First-principles data

[DFT-r2SCAN] Sn5Ge4Si (space group Cm), +2% uniaxial strain along [010]: a = 14.24 Å, unit-cell parameter b = 4.392 Å, c = 10.51 Å, D_calc = 5.301 g/cm^3, mean nearest-neighbour (NN) spacing = 2.553 Å, shortest Sn nearest-neighbour distance = 2.622 Å
[DFT-PBEsol] Ni2Cu3 (space group I4/mmm), +1% uniaxial strain along [110]: a = 2.490 Å, c = 17.60 Å, D_calc = 9.375 g/cm^3, mean nearest-neighbour (NN) spacing = 2.469 Å, shortest Cu nearest-neighbour distance = 2.467 Å, longest center-to-vertex distance in the Cu coordination polyhedron = 2.535 Å
[DFT-PBE] 2H-YCuO2 (space group P63/mmc), at 12 GPa: a = 3.421 Å, c = 11.30 Å, D_calc = 5.351 g/cm^3, mean nearest-neighbour (NN) spacing = 1.903 Å, shortest O nearest-neighbour distance = 1.795 Å, longest center-to-vertex distance in the O coordination polyhedron = 1.795 Å; vs experiment: YCuO2 (P63/mmc) at ambient pressure: a = 3.522, c = 11.42 Å (powder)
[DFT-PBE] trigonal LiNiO₆Cl (space group P312): a = 4.683 Å, c = 4.724 Å, D_calc = 3.648 g/cm^3, mean nearest-neighbour (NN) spacing = 1.768 Å
[DFT-PBEsol] trigonal SnSi₃O₈ (space group P3): a = 5.200 Å, c = 9.026 Å, D_calc = 2.600 g/cm^3, mean nearest-neighbour (NN) spacing = 1.643 Å, shortest O nearest-neighbour distance = 1.609 Å, longest center-to-vertex distance in the O coordination polyhedron = 1.632 Å
[DFT-PBE] V7Ni6C8 (space group P6/m): a = 9.188 Å, c = 2.830 Å
[DFT-PBEsol] orthorhombic KLaTi₂O₆ (space group Amm2), -1% biaxial strain parallel to (001): a = 7.723 Å, unit-cell parameter b = 5.440 Å, c = 5.534 Å, D_calc = 5.281 g/cm^3, mean nearest-neighbour (NN) spacing = 2.070 Å, shortest O nearest-neighbour distance = 1.884 Å
[r2SCAN+D3(BJ)] trigonal HfPtS₂Se₂ (space group P3m1): a = 3.648 Å, c = 11.40 Å, D_calc = 7.531 g/cm^3, mean nearest-neighbour (NN) spacing = 2.507 Å